Formula  Space group  System  experiment  Method  Remark  Result
Nb4Ru3PtSi8  I-42m  -  -  r2SCAN  -  mean density of states in a window of roughly ±0.4 eV centred on EF 0.571 states/eV per atom
Co2Ni3Pt5Cu6  P1  P1 order with 62% unlike pairs  -  BEEF-vdW  -  mean density of states in a window of roughly ±0.4 eV centred on EF 0.965 states/eV per atom; degree of spin polarisation around EF -44.15 %; maximum site-projected spin moment 1.769 μB
AlB2-type CrB2  -  -0.5% uniaxial strain along [0001]  CrB2 (P6/mmm): ordered moment 0.5 μB (for Cr, in a cycloidal order, by neutron scattering, on a very thin sample)  rVV10  -  mean density of states in a window of roughly ±0.4 eV centred on EF 0.700 states/eV per atom; maximum site-projected spin moment 1.344 μB; elastic strain energy 0.186 meV atom⁻¹; σ_uniaxial (tensile > 0) -1.620 GPa
Pt2NiZn  I4/mmm  spins alternating (110) planes  -  OFR2  -  mean density of states in a window of roughly ±0.4 eV centred on EF 0.792 states/eV per atom; maximum site-projected spin moment 0.813 μB
Zr8Co2N  C2/m  +1.2% uniaxial strain along [010]  -  PBEsol  doubtful: the average over energy may be far from the value at the Fermi level itself, and can even change the other way  mean density of states in a window of roughly ±0.4 eV centred on EF 0.935 states/eV per atom
Mn2IrCo2PdGa2  P-4m2  -  -  PBEsol  -  mean density of states in a window of roughly ±0.4 eV centred on EF 0.468 states/eV per atom; degree of spin polarisation around EF 43.00 %; maximum site-projected spin moment 3.218 μB
Zr2TiV6Mn3  Immm  -0.5% uniaxial strain along [001]  -  r2SCAN+rVV10  -  mean density of states in a window of roughly ±0.4 eV centred on EF 0.981 states/eV per atom
Ti7C2N5  C2/m  at 12 GPa  -  LDA  -  mean density of states in a window of roughly ±0.4 eV centred on EF 0.339 states/eV per atom
Pd2As  Cmc2_1  -  -  AM05  -  mean density of states in a window of roughly ±0.4 eV centred on EF 0.385 states/eV per atom
CaLaY2Te4  Cmmm  -  -  TM  -  mean density of states in a window of roughly ±0.4 eV centred on EF 0.531 states/eV per atom; energy difference ΔE with respect to the P2/m ordered configuration 18.65 meV atom⁻¹
In5AlP3Sb3  Amm2  -  -  LDA  -  mean density of states in a window of roughly ±0.4 eV centred on EF 0.382 states/eV per atom
HfMo3Se2Te6  P3m1  -  -  LDA  -  mean density of states in a window of roughly ±0.4 eV centred on EF 0.248 states/eV per atom
Sc2Ni9Ga  P4/mmm  -  -  r2SCAN  -  mean density of states in a window of roughly ±0.4 eV centred on EF 0.613 states/eV per atom; degree of spin polarisation around EF -54.74 %; maximum site-projected spin moment 0.417 μB
SiTe2  Pa-3  -  -  LDA  -  mean density of states in a window of roughly ±0.4 eV centred on EF 0.582 states/eV per atom
MgRh4Al3  I4/mmm  -  -  PBEsol  -  mean density of states in a window of roughly ±0.4 eV centred on EF 0.194 states/eV per atom; energy difference ΔE with respect to the P4/mmm ordered configuration 2.799 meV atom⁻¹
FeRh2S4  P-1  -1% uniaxial strain along [001]  -  PBEsol  -  mean density of states in a window of roughly ±0.4 eV centred on EF 0.558 states/eV per atom; maximum site-projected spin moment 0.988 μB; elastic strain energy 0.629 meV atom⁻¹; σ_uniaxial (tensile > 0) -1.154 GPa
YNbSe4  C2/c  +1.5% biaxial strain in the (100) plane  -  PBEsol  -  mean density of states in a window of roughly ±0.4 eV centred on EF 0.156 states/eV per atom; elastic strain energy 3.547 meV atom⁻¹; average of the two in-plane principal stresses (tension taken as positive) 1.677 GPa
KUCuTe3  Cmcm  -  -  PBEsol+SOC  -  mean density of states in a window of roughly ±0.4 eV centred on EF 0.925 states/eV per atom; maximum site-projected spin moment 1.714 μB; maximum magnitude of the site-projected orbital moment 2.500 μB
RuCo3NiAg3  P1  P1 order with 43% unlike pairs  -  LDA  -  mean density of states in a window of roughly ±0.4 eV centred on EF 1.089 states/eV per atom; degree of spin polarisation around EF -46.89 %; maximum site-projected spin moment 1.693 μB
HfTi2PdNi3P4  Pm  on the lattice of HfTi2PdNi3As4  -  HSE06  -  mean density of states in a window of roughly ±0.4 eV centred on EF 0.189 states/eV per atom
WMo2O8  P-3m1  -  -  rev-vdW-DF2  -  mean density of states in a window of roughly ±0.4 eV centred on EF 0.285 states/eV per atom
MgZr2Pt9  P4/mmm  -  -  PBEsol  -  mean density of states in a window of roughly ±0.4 eV centred on EF 0.523 states/eV per atom
Cr4Al11  P-1  at 12 GPa  -  r2SCAN  doubtful: the cells may differ in a second way, such as a distortion that only some of them made, so their differences needn't come from the stated change  mean density of states in a window of roughly ±0.4 eV centred on EF 0.386 states/eV per atom; degree of spin polarisation around EF -23.25 %; maximum site-projected spin moment 0.983 μB
Sc8B2N2Se3S  C2/m  on the lattice of Sc8C2N2Se3S  -  PBEsol  -  mean density of states in a window of roughly ±0.4 eV centred on EF 0.243 states/eV per atom
K7CuO4  Imm2  on the lattice of K7NaO4  -  PBEsol  -  mean density of states in a window of roughly ±0.4 eV centred on EF 0.405 states/eV per atom
La3Pd4Ag4  Immm  -  -  PBEsol  -  mean density of states in a window of roughly ±0.4 eV centred on EF 0.492 states/eV per atom; isotropic shear modulus μ (Hill approximation) 20.07 GPa; Hill Young's modulus EH 56.23 GPa; Poisson's ratio νH in the Hill approximation 0.401; longitudinal acoustic velocity (polycrystalline average) 3.662 km/s; polycrystalline shear wave velocity 1.488 km/s
Ta3MoSe8  Imm2  -0.5% uniaxial strain along [100]  -  rev-vdW-DF2  -  mean density of states in a window of roughly ±0.4 eV centred on EF 0.612 states/eV per atom; elastic strain energy 0.298 meV atom⁻¹; σ_uniaxial (tensile > 0) -0.719 GPa
MnFe9CoPt  I4/mmm  I4/mmm order with 100% unlike pairs  -  PBEsol  -  mean density of states in a window of roughly ±0.4 eV centred on EF 1.006 states/eV per atom; degree of spin polarisation around EF 8.89 %; maximum site-projected spin moment 2.548 μB; energy difference ΔE with respect to the P4mm ordered configuration 2.639 meV atom⁻¹
Cd5HgO6  C2/m  -  -  PBEsol  -  mean density of states in a window of roughly ±0.4 eV centred on EF 0.290 states/eV per atom
Ru2Cu7Al3  I-4m2  -  -  PBEsol  -  mean density of states in a window of roughly ±0.4 eV centred on EF 0.460 states/eV per atom; degree of spin polarisation around EF -2.31 %; maximum site-projected spin moment 0.162 μB
MnFePdNi  Pmmm  at 3 GPa  -  TPSS  -  mean density of states in a window of roughly ±0.4 eV centred on EF 0.812 states/eV per atom; maximum site-projected spin moment 3.277 μB
Mg2Y2Rh4SnSi3  P1  -  -  r2SCAN  -  mean density of states in a window of roughly ±0.4 eV centred on EF 0.422 states/eV per atom